Computed values

TiAgCu2 (space group I-4m2) by PBE -> ΔE_f 0.06 eV atom⁻¹
NbWCSi (space group #25) by PBEsol -> V/N 13.4 Å³ per atom
Pd2BaP2 (space group #139) by optB88-vdW -> V/N 19.6 Å³ per atom
Heusler AlNi2Sc by LDA -> V/N 12.9 Å³ per atom
rutile germanium dioxide, (001) in-plane biaxial strain of +0.5% by PET-OMat-S (machine-learned potential) -> V/N 9.8 Å³ per atom [observed: unstrained GeO2 (P42/mnm): volume = 9.21 Å³/atom (diffraction)]
CdMgS2 (space group #156), +1.5% uniaxial strain parallel to [0001] by PET-OMAD-S+D3(BJ) (machine-learned potential) -> Tr(κ_L)/3 at 300 K 9.908 W m-1 K-1, κ_ph(300 K) perpendicular to the c axis 10.63 W m-1 K-1, lattice thermal conductivity parallel to c (300 K) 8.453 W m-1 K-1, isotopically pure lattice thermal conductivity κ_pure at 300 K, averaged over x, y and z 10.20 W m-1 K-1
AlB2-type tantalum diboride, -3.6% uniaxial strain parallel to [11-20] by PBE -> V/N 9.1 Å³ per atom [observed: unstrained TaB2 (P6/mmm): volume = 8.81 Å³/atom (diffraction)]
ZnGeN2 (zinc germanium nitride) (space group #166), (0001) in-plane biaxial strain of -2.4% by PBE -> theoretical E_g (direct) 1.021 eV [observed: unstrained ZnGeN2 (orthorhombic, Pna21): band gap = 3.3 eV (direct)]
NaInSe2 (space group R-3m), +2.4% biaxial strain in the (0001) plane by PBE -> theoretical VBM–CBM gap 1.07 eV
α-MoB2 (space group P6/mmm) by PBEsol -> direction-averaged ρλ 5.177 10⁻¹⁶ Ω m², in-plane ρλ product 5.537 10⁻¹⁶ Ω m², ρ × λ parallel to the c axis 4.583 10⁻¹⁶ Ω m², Poisson's ratio (Voigt–Reuss–Hill average) 0.267, longitudinal wave velocity of the polycrystalline aggregate 8.585 km/s, polycrystalline shear wave velocity 4.839 km/s
Hf3ZrN4 (space group #221) by PW91 -> Poisson's ratio (Voigt–Reuss–Hill average) 0.254, longitudinal wave velocity of the polycrystalline aggregate 6.301 km/s, polycrystalline shear wave velocity 3.620 km/s, θ_D from elastic constants 525.7 K
ZnO (space group F-43m) by PBE+SOC -> harmonic mean of the directional hole effective masses 0.515 mₑ [observed: ZnO (wurtzite, P63mc): hole mass = 0.59 m_e (single value)]
scheelite calcium tungstate by PBEsol -> modulus of rigidity (Hill average) 28.71 GPa, Hill Young's modulus E_H 77.07 GPa, C11 142.8 GPa, C12 70.66 GPa, C13 45.88 GPa, C33 128.4 GPa [observed: shear modulus = 37.4 GPa (scheelite, single crystal, 298 K, isotropic average), Young's modulus = 96 GPa, C11 = 146 GPa (tetragonal, single crystal, 298 K), C12 = 55.4 GPa (single crystal, 293 K), C13 = 56.17 GPa (300 K, ultrasound velocities), C33 = 125 GPa (scheelite, single crystal, 298 K)]
β-lithium aluminide, +2% [110] uniaxial strain, lateral dimensions fixed by r2SCAN -> theoretical VBM–CBM gap 0.00 eV [observed: unstrained LiAl (NaTl type, Fd-3m): band gap = 0 eV (metallic, no gap)]
Nb2TiC3 (space group #164) by PBEsol -> C33 534.9 GPa, C44 233.3 GPa, intraband plasma frequency ω_p (isotropic average) 6.166 eV, in-plane Drude plasma frequency 6.097 eV, c-axis unscreened plasma energy 6.302 eV, direction-averaged ρλ 9.098 10⁻¹⁶ Ω m²
Al2AsP (space group P-4m2) by r2SCAN -> mixing energy relative to AlAs and AlP in the F-43m structure 6.905 meV atom⁻¹
C49-titanium disilicide by PBEsol -> V/N 13.9 Å³ per atom [observed: TiSi2 (Fddd): volume = 14.14 Å³/atom (diffraction)]
CsCl-type AuMg by PBEsol -> V/N 17.3 Å³ per atom [observed: volume = 17.31 Å³/atom (diffraction)]
Ag3RbBr4 (space group #221) by PET-OMAD-S (machine-learned potential) -> θ_D from elastic constants 146.2 K
defect chalcopyrite zinc gallium telluride by PBE -> electron effective mass m* 0.11 mₑ
rock-salt lead selenide (space group #225), -3% uniaxial strain parallel to [001] by LDA -> strain energy per atom 12.59 meV atom⁻¹, applied uniaxial stress (σ > 0 for tension) -5.321 GPa
rock-salt zirconium carbide by LDA -> average DOS within approximately ±0.2 eV of the Fermi level 0.155 states/eV per atom, average electron speed at the Fermi level 5.522 10⁵ m/s
Cu2Sb (dicopper antimonide) (space group #129) by PBEsol -> lattice constant a 3.959 angstrom, c-axis length 6.049 angstrom, calculated density 8.718 g cm⁻³, ⟨d_NN⟩ 2.569 angstrom [observed: a = 3.99, c = 6.09 Å (Cu2Sb type), density = 8.42 g/cm³ (cuprostibite, calculated from cell, natural mineral, X-ray)]
AlGa2N3 (space group #156) by PBEsol -> theoretical VBM–CBM gap 2.30 eV [observed: AlGa2N3 (alloy, P63mc): band gap = 4.09 eV (film, photoluminescence peak)]
hexagonal zinc sulfide, (0001) in-plane biaxial strain of +2% by PBEsol -> modulus of rigidity (Hill average) 33.49 GPa, Hill Young's modulus E_H 86.72 GPa, C11 116.0 GPa, C12 50.41 GPa, C13 40.91 GPa [observed: unstrained ZnS (P63mc): shear modulus = 33.3 GPa (single crystal), Young's modulus = 87.3 GPa (single crystal), C11 = 131.2 GPa, C12 = 66.3 GPa, C13 = 46 GPa (single crystal, ultrasonic)]
TaHfC (space group #160) by r2SCAN -> ΔE_f -0.66 eV atom⁻¹
PbSr2O3 (space group #71) by r2SCAN -> ΔE_f -2.19 eV atom⁻¹
WGeC2 (space group #160), with the lattice vectors of WSiC2 by PBEsol -> theoretical VBM–CBM gap 0.00 eV
TaP2 (tantalum diphosphide) (space group #191) by LDA -> V/N 14.2 Å³ per atom
SnCa (space group #63) by TPSS (remark: doubtful) -> average electron speed at the Fermi level 3.880 10⁵ m/s
K2ClF (space group #123) by PET-OMAD-S (machine-learned potential) (remark: doubtful: the cell and its end members may not have kept one structure) -> mixing energy relative to KCl and KF in the Fm-3m structure 99.44 meV atom⁻¹
zinc-blende ZnTe, at 1.5 GPa by PBEsol -> theoretical VBM–CBM gap 1.39 eV [observed: ZnTe (zinc blende, F-43m) at ambient pressure: band gap = 2.25 eV]